compound & symmetry & system & functional & remark & result & expt. \\
\hline
ZnCdAl₃GaO₈ & P1̄ & - & DFT-r2SCAN & - & electron effective mass m* 0.31 m_e & - \\
D03 Ta₃W & - & - & DFT-r2SCAN & - & lowest Γ-point phonon frequency excluding acoustic modes (imaginary reported as negative) 148.1 1/cm; electron-phonon coupling constant λ 0.642; electronic mean free path at T = 300 K 5.494 nm & - \\
MgFePt₂ & P4/mmm & +1% equibiaxial strain in (001) & SevenNet-l3i5 (machine-learned potential) & doubtful: it relaxed to a cell whose proportions differ from the given one's by over 8% & V/N 14.5 Å³/atom & - \\
Y3In3ZrTe8 & R-3m & - & DFT (LDA) & doubtful: it includes the strain energy of another functional's geometry & heat of formation -0.90 eV atom⁻¹ & - \\
Co2P2SeS & P21 & - & PBEsol+U & - & shear sound speed (polycrystalline) 4.589 km s⁻¹; Debye temperature (elastic) 632.7 K & - \\
BaIn2PbCl6 & R3 & on the lattice of SrIn2PbCl6 & DFT-PBEsol & - & ⟨d_NN⟩ 2.905 Å; avg. NN distance at the Ba site (6 neighbors) 2.993 Å & - \\
magnesium zirconate & R32 & - & DFT-PBEsol & - & lowest Γ-point phonon frequency excluding acoustic modes (imaginary reported as negative) 195.8 1/cm; lattice thermal conductivity at 300 K, averaged over x, y and z 8.944 W m⁻¹ K⁻¹; κ_L (⊥ c, 300 K) 8.116 W m⁻¹ K⁻¹; lattice thermal conductivity κ_L along c at 300 K 10.60 W m⁻¹ K⁻¹; Tr(κ_L)/3 at 300 K with zero isotopic mass variance 9.034 W m⁻¹ K⁻¹ & - \\
ZrPt₂Ge₃ & Pm & - & PET-OMat-S (machine-learned potential) & doubtful: it relaxed to a cell whose proportions differ from the given one's by over 8% & heat of formation -0.38 eV atom⁻¹ & - \\
NbPd₂Al₃ & P4/mmm & - & DFT-PBEsol & without LO-TO splitting & highest optical phonon frequency at Γ 335 1/cm & - \\
MnRh₂Al₃ & P4/mmm & -1.5% equibiaxial strain in (001) & DFT (LDA) & - & computed band gap 0.00 eV & - \\
vanadium(V) oxide & C2/m & - & DFT-HSE06 & - & computed minimum direct energy gap 2.358 eV & V2O5 (Pmmn): smallest direct gap 2.3 eV (powder, diffuse reflectance) \\
In₄GaNAs₄ & I4̄ & - & DFT-HSE06 & - & V/N 24.2 Å³/atom & - \\